tetragonal intermetallic PdZr2 in #140; HSE12s; volume 20.1 Å³/atom; vs experiment: PdZr2 (I4/mmm): volume 19.87 Å³/atom (diffraction)
tetragonal rubidium magnesium silver telluride (RbMgAgTe2) in #119, +1% [001] uniaxial strain; r2SCAN meta-GGA; volume 32.5 Å³/atom
tetragonal potassium lithium zinc telluride (KLiZnTe2) in #119; PBEsol+D3; volume 26.8 Å³/atom
triclinic intermetallic BaSr2Ga3 in #2; r2SCAN meta-GGA; volume 35.9 Å³/atom
cubic sodium silver zirconium telluride (NaAg3ZrTe4) in #215; HSE06 hybrid DFT; volume 33.2 Å³/atom
Cs3TlF4 in R3m, -2% biaxial strain in the (0001) plane; HSE06 hybrid DFT; volume 26.9 Å³/atom
rhombohedral Pb4SSe2Te in #160; vdW-DF-cx; volume 29.1 Å³/atom
c-BN, -1% [111] uniaxial strain; non-SCC DFTB (tight binding); volume 6.3 Å³/atom; vs experiment: unstrained BN (F-43m): volume 5.91 Å³/atom (diffraction)